Benchmark for Tl4Sn5S12 (P-1)

Volume. Calculations give 25.48 Å³/atom with r2SCAN+rVV10. Measurements give 25.54 Å³/atom (293 K, diffraction).

Band gap. Calculations give 1.53 eV with r2SCAN+rVV10 and 2.08 eV with hybrid DFT (HSE06). Experiment gives 1.51 eV.

Density. Calculations give 5.57 g/cm³ with r2SCAN+rVV10. In the lab it is 5.57 g/cm³ (triclinic, calculated from X-ray cell).